Formula & Space group & System & Method & Remark & Result & experiment \\
\hline
Ta$_{2}$Ru & P$\bar{3}$m1 & ruthenium-site platinum, substitution level 1/12 & r2SCAN meta-GGA & - & unit-cell edge length a 4.528 Å; c 5.528 Å; mean dopant–neighbour distance over the 8 closest atoms 2.809 Å; volumetric strain based on volume per atom 0.323 % & - \\
In3AlN2P2 & Cm & - & r2SCAN meta-GGA & - & unit-cell edge length a 13.98 Å; lattice constant b 3.678 Å; c 6.530 Å; D$_{calc}$ 5.121 g/cm3; average nearest-neighbour interatomic distance 2.191 Å; mean nearest-neighbour (NN) separation for indium 2.196 Å & - \\
CaHOAt & C2/m & astatine-site iodine, substitution level 1/8 & DFT (PBEsol) & - & unit-cell edge length a 12.18 Å; lattice constant b 4.142 Å; c 7.186 Å; mean dopant–neighbour distance over the 2 closest atoms 2.972 Å; volumetric strain based on volume per atom -0.597 % & - \\
α-lead(II) oxide & - & lead-site ruthenium, substitution level 1/16 & r²SCAN+rVV10 & - & unit-cell edge length a 3.983 Å; c 4.932 Å; mean dopant–neighbour distance over the 4 closest atoms 2.006 Å; volumetric strain based on volume per atom -1.349 % & - \\
BaCo$_{2}$Ge$_{2}$ & I4/mmm & - & r2SCAN meta-GGA & - & unit-cell edge length a 3.983 Å; c 12.34 Å & a = 4.086, c = 11.779 Å (X-ray diffraction) \\
BaNiSnGe$_{2}$ & I4mm & - & r2SCAN meta-GGA & - & unit-cell edge length a 4.617 Å; c 10.37 Å; D$_{calc}$ 6.908 g/cm3; average nearest-neighbour interatomic distance 2.686 Å; minimum interatomic distance 2.464 Å & - \\
Sr$_{2}$ScBiO$_{6}$ & R$\bar{3}$ & strontium-site lutetium, substitution level 1/8 & r2SCAN meta-GGA & - & unit-cell edge length a 5.818 Å; c 14.26 Å; mean dopant–neighbour distance over the 3 closest atoms 2.288 Å; volumetric strain based on volume per atom 0.707 % & - \\
InSb2O4Br & P4/mmm & - & r2SCAN meta-GGA & - & unit-cell edge length a 3.736 Å; c 9.077 Å & - \\
La$_{5}$Ir$_{2}$Sb & Fmmm & antimony-site bismuth, substitution level 1/4 & DFT (PBEsol) & - & unit-cell edge length a 11.40 Å; lattice constant b 11.40 Å; c 13.72 Å; mean dopant–neighbour distance over the 10 closest atoms 3.443 Å; volumetric strain based on volume per atom 0.614 % & - \\
AgCu$_{2}$AlS$_{4}$ & I$\bar{4}$2m & aluminum-site cadmium, substitution level 1/4 & r2SCAN meta-GGA & - & unit-cell edge length a 5.422 Å; c 10.59 Å; mean dopant–neighbour distance over the 4 closest atoms 2.502 Å; volumetric strain based on volume per atom 1.558 % & - \\
MnFe$_{2}$PtNi$_{2}$ & Pm & nickel-site lithium (next to 6 Fe, 2 Mn, 3 Ni and 1 Pt), 12.5% Li-doped & DFT (PBEsol) & - & unit-cell edge length a 4.408 Å; lattice constant b 2.631 Å; c 6.242 Å; mean dopant–neighbour distance over the 12 closest atoms 2.581 Å; volumetric strain based on volume per atom 0.371 % & - \\
chalcopyrite copper gallium diselenide & - & gallium-site vanadium, substitution level 1/8 & r2SCAN meta-GGA & - & unit-cell edge length a 5.609 Å; c 11.12 Å; mean dopant–neighbour distance over the 4 closest atoms 2.443 Å; volumetric strain based on volume per atom 0.115 % & - \\
delta′-NbN & P63/mmc & As substituting for Nb, 1 in 24 & r2SCAN meta-GGA & - & unit-cell edge length a 2.976 Å; c 5.589 Å; mean dopant–neighbour distance over the 6 closest atoms 2.334 Å; volumetric strain based on volume per atom 0.635 % & - \\
monoclinic tungsten trioxide & P2$_{1}$/c & tungsten-site germanium (site 2 of 2), substitution level 1/8 & r2SCAN meta-GGA & - & unit-cell edge length a 7.577 Å; lattice constant b 7.376 Å; c 10.67 Å; mean dopant–neighbour distance over the 6 closest atoms 1.871 Å; volumetric strain based on volume per atom -1.870 % & - \\
Li$_{2}$Nb$_{2}$Se$_{3}$S & P3m1 & - & r2SCAN meta-GGA & - & unit-cell edge length a 3.483 Å; c 13.42 Å; D$_{calc}$ 5.522 g/cm3; average nearest-neighbour interatomic distance 2.591 Å; minimum interatomic distance 2.528 Å & - \\
V$_{4}$AgTe$_{8}$ & I$\bar{4}$m2 & tellurium-site sulfur (4-fold site), substitution level 1/16 & DFT (PBEsol) & - & unit-cell edge length a 7.629 Å; c 10.82 Å; mean dopant–neighbour distance over the 4 closest atoms 2.490 Å; volumetric strain based on volume per atom -2.455 % & - \\
Sc$_{6}$P$_{3}$As$_{2}$Sb & C2/m & - & r2SCAN meta-GGA & - & unit-cell edge length a 16.87 Å; lattice constant b 3.847 Å; c 7.762 Å & - \\
Pd$_2$CeSi$_2$ & - & (100) film, thickness: approx. 8 Å & DFT (PBEsol) & - & unit-cell edge length a 4.133 Å; lattice constant b 9.986 Å; average nearest-neighbour interatomic distance 2.516 Å; separation of the outermost nuclei along the surface normal 6.356 Å & - \\
NPbTi$_2$ & No. 166 & - & r2SCAN meta-GGA & - & unit-cell edge length a 3.224 Å; c 20.41 Å; D$_{calc}$ 8.595 g/cm3; average nearest-neighbour interatomic distance 2.342 Å; average distance d$_{avg}$ from Pb to the 12 nearest atoms 3.137 Å & - \\
Sn$_{2}$AsSe$_{2}$ & C2/m & - & rev-vdW-DF2 & - & unit-cell edge length a 6.895 Å; lattice constant b 3.979 Å; c 9.556 Å; D$_{calc}$ 6.138 g/cm3; average nearest-neighbour interatomic distance 2.789 Å; average distance d$_{avg}$ from As to the 6 nearest atoms 2.866 Å & - \\
A-gadolinium oxide & - & gadolinium-site titanium, substitution level 1/12 & DFT (PBEsol) & - & unit-cell edge length a 3.685 Å; c 5.876 Å; mean dopant–neighbour distance over the 7 closest atoms 2.417 Å; volumetric strain based on volume per atom -0.241 % & - \\
ordered Ga$_{0.6}$Al$_{0.4}$N & Imm2 & gallium-site zinc (site 1 of 2), substitution level 1/15 & r2SCAN meta-GGA & - & unit-cell edge length a 3.142 Å; lattice constant b 15.76 Å; c 4.448 Å; mean dopant–neighbour distance over the 4 closest atoms 2.006 Å; volumetric strain based on volume per atom 0.266 % & - \\
CdI2-type silicon disulfide & - & silicon-site magnesium, 11.1% Mg-doped & r²SCAN+rVV10 & - & unit-cell edge length a 3.289 Å; c 5.944 Å; mean dopant–neighbour distance over the 6 closest atoms 2.495 Å; volumetric strain based on volume per atom 1.335 % & - \\
Ag$_{2}$HgGeS$_{3}$Te & Cm & - & HSE06 hybrid DFT & - & unit-cell edge length a 8.332 Å; lattice constant b 8.082 Å; c 7.241 Å; D$_{calc}$ 5.850 g/cm3; average nearest-neighbour interatomic distance 2.404 Å; average distance d$_{avg}$ from Ge to the 3 nearest atoms 2.236 Å & - \\
CrSiTe3 & R-3 & Ge substituting for Si, 1 in 6 & r²SCAN+D3(BJ) & - & unit-cell edge length a 6.806 Å; c 20.75 Å; mean dopant–neighbour distance over the 4 closest atoms 2.520 Å; volumetric strain based on volume per atom 0.241 % & - \\
CaPt$_{4}$Ga$_{6}$ & P$\bar{6}$m2 & gallium-site mercury (5-fold site), substitution level 1/18 & r2SCAN meta-GGA & - & unit-cell edge length a 7.383 Å; c 4.006 Å; mean dopant–neighbour distance over the 5 closest atoms 2.742 Å; volumetric strain based on volume per atom 1.344 % & - \\
Ca$_{2}$FePbO$_{6}$ & P2$_{1}$/c & - & HSE06 hybrid DFT & not the ground state & unit-cell edge length a 5.427 Å; lattice constant b 5.794 Å; c 9.399 Å & - \\
AuAlS2 & R-3m & - & r2SCAN meta-GGA & - & unit-cell edge length a 3.541 Å; c 21.43 Å & - \\
CoTeI & P2$_{1}$/m & - & r²SCAN+rVV10 & - & unit-cell edge length a 6.287 Å; lattice constant b 3.742 Å; c 6.657 Å; D$_{calc}$ 6.649 g/cm3; average nearest-neighbour interatomic distance 2.556 Å; angle between the a and c axes of the conventional cell 91.54 ° & - \\
CaZnSi & P6$_{3}$/mmc & - & r2SCAN meta-GGA & - & unit-cell edge length a 4.196 Å; c 8.282 Å & - \\
Hg$_{2}$Zn$_{2}$S$_{3}$Te & Pm & tellurium-site antimony (next to 3 Hg and 1 Zn), substitution level 1/4 & r2SCAN meta-GGA & - & unit-cell edge length a 7.124 Å; lattice constant b 4.042 Å; c 13.70 Å; mean dopant–neighbour distance over the 4 closest atoms 2.650 Å; volumetric strain based on volume per atom -0.558 % & - \\
1T-titanium ditelluride & - & - & r²SCAN+rVV10 & - & unit-cell edge length a 3.783 Å; c 6.605 Å & a = 3.766, c = 6.491 Å (octahedral coordination) \\